DFT results

ZrIrSi (space group Pnma, orthorhombic), elements: metals by LDA → lowest antisite pair formation energy 2.63 eV
Cd2Ge2AsP3 (space group C2, monoclinic) by derived from HSE06, and from the study of doping limits (r²SCAN+rVV10, against HSE06's band edges) → energy span from the hole-doping limit to the electron-doping limit 1.55 eV
calcium ferrite-type SrIn2O4 by an optimally tuned hybrid (PBE-based, with a spin-orbit correction) → theoretical optimally tuned hybrid-functional separation between the lowest direct gap and the fundamental gap 0.06 eV
MnCl2 (space group P-3m1, trigonal) by r2SCAN → ρ 2.92 g/cm³, decomposition energy ΔE_d (compound minus competing phases) -418 meV/atom, atomization energy per atom 3.56 eV per atom [experiment: MnCl2 (R-3m): density = 3.069 g/cm³ (X-ray lattice constants), cohesive energy = 3.5 eV per atom (heats of formation)]
Na2MoO4 (space group Fd-3m, cubic) by r²SCAN+rVV10 → ρ 3.73 g/cm³, decomposition energy ΔE_d (compound minus competing phases) -100 meV/atom, atomization energy per atom 5.07 eV per atom [experiment: density = 3.5 g/cm³]
MnCo7Pd24 (space group Pm-3m, cubic), (210) surface plane by r2SCAN → E_surf 1.84 J/m^2
Co4Ni5 (space group I4/mmm, tetragonal) by r2SCAN → ρ 9.22 g/cm³, decomposition energy ΔE_d (compound minus competing phases) 23 meV/atom, atomization energy per atom 4.68 eV per atom, N(E_F) 0.93 per eV per atom
Fe4CoSi (space group P4/mmm), (001) surface by r2SCAN → vacuum work function 4.75 eV
NaNbS2 (space group P63/mmc, hexagonal) by HSE06 with spin-orbit coupling → theoretical band gap 1.14 eV
SrGeSe2 (space group Pmc21, orthorhombic), start: r²SCAN by GW (G₀W₀@r²SCAN) → theoretical band gap 1.32 eV
Ti2Nb3Mo4 (space group I4/mmm, tetragonal), (101) surface plane by r2SCAN → vacuum work function 3.76 eV
Ta2Nb3C4 (space group C2/m) by r2SCAN → elongation ratio of the Wulff shape 1.05, flatness of the equilibrium crystal habit 1.043, largest {hkl} Wulff area fraction 66 %, mean specific surface energy of the Wulff polyhedron 2.00 J/m^2, nanoparticle formation energy (size 5 nm) -0.450 eV per atom, sphericity of the Wulff shape 0.83
ZrAs2 (space group Pnma, orthorhombic) by r2SCAN → mean atomic volume 19.2 Å3/atom [experiment: volume = 18.87 Å³/atom (diffraction)]
CaCu4Sn2 (space group I4/mcm) by r2SCAN → shear modulus of elasticity 33 GPa, modulus of elasticity 88 GPa
Cu2Al2Te3Se (space group C2, monoclinic) by r²SCAN+rVV10 → net magnetic moment μ 0.00 μB/atom
KSn3Te4 (space group Cmmm) by PBEsol → mean atomic volume 32.1 Å3/atom
Cs12RhIr3F28 (space group Immm, orthorhombic), (11-1) surface plane by r2SCAN (remark: perhaps lowered by a distortion) → E_surf 0.24 J/m^2
ZrTa5C6 (space group C2/m, monoclinic) by r2SCAN (remark: 100% if the elements aren't told apart) → largest {hkl} Wulff area fraction 67 %
Cu4TeSe3 (space group Pmn21, orthorhombic) by r²SCAN+rVV10 (remark: with most of the surface rearranged) → elongation ratio of the Wulff shape 1.02, flatness of the equilibrium crystal habit 1.148, largest {hkl} Wulff area fraction 22 %, mean specific surface energy of the Wulff polyhedron 0.48 J/m^2, nanoparticle formation energy (size 5 nm) -0.045 eV per atom, sphericity of the Wulff shape 0.96
RbTlSe3 (space group P21/c, monoclinic) by r2SCAN → E_form -0.61 eV per atom
KCu2VS4 (space group Ama2, orthorhombic) by HSE06 → net magnetic moment μ 0.00 μB/atom
BaGd2CuO5 (space group Pnma, orthorhombic), neutral gadolinium monovacancy by r2SCAN → change in total cell magnetization due to one vacancy 6 μ_B
Zr5Ga3 (space group P63/mcm) by r²SCAN+rVV10 → max. atomic moment 0.24 μ_B, J_s 0.08 T, absolute spin polarisation at the Fermi level 13 %, energy advantage of parallel spin alignment over the best alternative arrangement 5 meV per magnetic atom
LaCu3Cr4O12 (space group Im-3, cubic) by r²SCAN+U → ρ 6.18 g/cm³, decomposition energy ΔE_d (compound minus competing phases) -19 meV/atom